First-principles data

orthorhombic Cs$_{2}$FeS$_{2}$ (space group Ibam, no. 72) by revPBE → largest atomic spin magnetic moment 3.357 μ_B
rock-salt GdN, (110)-plane biaxial strain: +1% by HSE06 hybrid DFT → largest atomic spin magnetic moment 6.876 μ_B [experimental value: GdN (Fm-3m): ordered moment 7 μB (film, 79.4 nm, for Gd, SQUID saturation magnetisation)]
Ba2TiMnO6 (space group P4/mmm) by DFT (PBEsol) (remark: not the ground state) → largest atomic spin magnetic moment 2.792 μ_B
rhombohedral CdMnTe$_{2}$ (space group R3m, no. 160), at p = 1.5 GPa by DFT (PBE) → largest atomic spin magnetic moment 4.144 μ_B
orthorhombic La$_{3}$Co$_{2}$Ga$_{5}$Sn$_{4}$ (space group Immm, no. 71) by DFT (PBE) → largest atomic spin magnetic moment 0.000 μ_B
CdI2-type MnO$_{2}$ by DFT-LDA → largest atomic spin magnetic moment 3.026 μ_B [experimental value: MnO2 (P42/mnm): ordered moment 2.34 μB (for Mn)]
monoclinic BaSr$_{2}$V$_{2}$O$_{6}$ (space group C2/m, no. 12) by r2SCAN meta-GGA → largest atomic spin magnetic moment 1.710 μ_B
triclinic H$_{12}$CuSnN$_{2}$O$_{6}$ (space group P$\bar{1}$, no. 2), (100)-plane biaxial strain: -1.5% by HSE06 hybrid DFT → largest atomic spin magnetic moment 0.710 μ_B
rhombohedral Li$_{2}$CuMn$_{3}$O$_{8}$ (space group R$\bar{3}$m, no. 166) by PBE+U → largest atomic spin magnetic moment 3.180 μ_B
NiO, two-dimensional crystal by HSE06 hybrid DFT → largest atomic spin magnetic moment 0.000 μ_B
tetragonal La$_{2}$RuAlO$_{6}$ (space group P4/mmm, no. 123) by DFT (PBE) (remark: doubtful) → largest atomic spin magnetic moment 0.454 μ_B
orthorhombic HfTi$_{2}$VO$_{8}$ (space group Pmmm, no. 47) by HSE06 hybrid DFT → largest atomic spin magnetic moment 0.863 μ_B
tetragonal TiCo (space group P4/mmm, no. 123), at p = 9 GPa by DFT (PBEsol) (remark: doubtful) → largest atomic spin magnetic moment 0.448 μ_B
α-NaMnO$_{2}$ by DFT (PBEsol) → largest atomic spin magnetic moment 3.518 μ_B [experimental value: ordered moment 2.92 μB (for Mn, neutron powder diffraction)]
monoclinic Cs$_{2}$Sc$_{2}$Co$_{2}$O$_{7}$ (space group C2/m, no. 12) by PBE+U → largest atomic spin magnetic moment 2.960 μ_B
monoclinic Li$_{4}$Fe$_{2}$OF$_{8}$ (space group Cc, no. 9) by r2SCAN meta-GGA → largest atomic spin magnetic moment 4.180 μ_B